We ran RS-DDH on SrTa2O6 (space group C2/m) and found that its calculated energy gap is 6.73 eV. Experimentally, SrTa2O6 (Pnma) has a band gap of 4.4 eV (powder, diffuse-reflection absorption spectroscopy).
When Rb2LiBi (space group Cmcm) (-2% biaxial strain in the (001) plane) is calculated with r2SCAN+SOC, the V/N is 40.6 Å3/atom.
When Ca2MgNBi (space group P4/mmm) is calculated with DFT (LDA), the V/N is 20.1 Å3/atom.
When SiO2 (space group I-42d, #122) is calculated with DFT (LDA), the calculated energy gap is 5.71 eV. When SiO2 (quartz, P3121) is measured, the band gap is 9.3 eV (single crystal, 298 K, indirect).
We ran Stillinger-Weber (force field) on Zn2Cd2STe3 (space group Pmm2, #25) and found that its V/N is 28.7 Å3/atom.
When AlNa2I3 (space group Immm, #71) is calculated with PET-MAD-S 1.6 (machine-learned potential), the formation energy per atom is -1.06 eV per atom.
When Si2Ge3C (space group Imm2, #44) (+1% equibiaxial strain in (001)) is calculated with DFT-r2SCAN, the longest Ge–neighbour distance in the first coordination sphere is 2.406 Å and the relative change in the (001) interplanar spacing is -0.708 %.
When Bi2Mn2Ba (space group I4/mmm, #139) (0.5 GPa) is calculated with PBEsol+SOC (remark: doubtful: the gap is so narrow that the bands may be crossed or inverted), the calculated smallest direct gap is 0.241 eV.